BaLuPd<sub>2</sub>P<sub>2</sub> [P6<sub>3</sub>/mmc, #194] / r2SCAN / computed energy gap: 0.00 eV
Cs<sub>3</sub>Ir<sub>2</sub>Br<sub>9</sub> [P6<sub>3</sub>/mmc, #194] / HSE06 / computed energy gap: 2.84 eV
ThZnP<sub>2</sub> [P3m1, #156] / HSE06 / computed energy gap: 1.58 eV
Lu<sub>2</sub>CBr<sub>2</sub> [R-3m, #166] / DD-r2SCANH with spin-orbit coupling / computed energy gap: 1.87 eV
Li<sub>6</sub>NBr<sub>3</sub> [R-3, #148] / HSE06+D3 / computed energy gap: 3.78 eV
BeB<sub>2</sub>Se<sub>4</sub> [I-42m, #121] / HSE06 / computed energy gap: 2.12 eV
GaTeI [Pmn2<sub>1</sub>, #31] / HSE06 / computed energy gap: 2.28 eV
LuIn<sub>4</sub>P<sub>5</sub>S<sub>20</sub> [C2, #5] / HSE06 / computed energy gap: 3.30 eV
tetragonal Sr<sub>2</sub>CaWO<sub>6</sub> / HSE06 / computed energy gap: 4.60 eV [observed: Sr2CaWO6 (double perovskite, P21/c): band gap = 3.51 eV (powder, optical gap quoted from earlier work)]
Cs2PdI2Br4 [I4/mmm] / HSE06 / computed energy gap: 1.22 eV
MgTe<sub>3</sub> [Im-3m, #229] / r2SCAN+rVV10 / computed energy gap: 0.00 eV
potassium lithium molybdate [Cc, #9] / r2SCAN / computed energy gap: 4.98 eV
Co3RhN [Pm-3m] / r2SCAN / computed energy gap: 0.00 eV
gamma-cuprous iodide / DD-r2SCANH with spin-orbit coupling / computed energy gap: 2.88 eV [observed: band gap = 3.1 eV (approximate value)]
AgGaSnSe<sub>4</sub> [I-4, #82] / HSE06 / computed energy gap: 1.85 eV [observed: AgGaSnSe4 (tetragonal): band gap = 1.7 eV]
Li3AgS2 [Ibam], start: r²SCAN / GW (G0W0@r2SCAN) / computed energy gap: 3.59 eV
zinc orthogermanate [P4<sub>1</sub>22, #91] / DD-r2SCANH with spin-orbit coupling / computed energy gap: 4.91 eV [observed: Zn2GeO4 (R-3): band gap = 4.68 eV]
Ta2CP [P63/mmc] / r2SCAN / computed energy gap: 0.00 eV
LiLaTi2O6 [R3] / HSE06 / computed energy gap: 4.24 eV
SiCH2Br2 [C2221] / HSE06 / computed energy gap: 5.67 eV
Cd2SbI [I-42d] / DD-r2SCANH with spin-orbit coupling / computed energy gap: 1.59 eV
LiCu2TaO4 [C2/c] / HSE06 / computed energy gap: 3.42 eV
YAlBr<sub>6</sub> [R3, #146] / HSE06 / computed energy gap: 4.68 eV
ThHgSbP [P3m1] / DD-r2SCANH with spin-orbit coupling / computed energy gap: 0.76 eV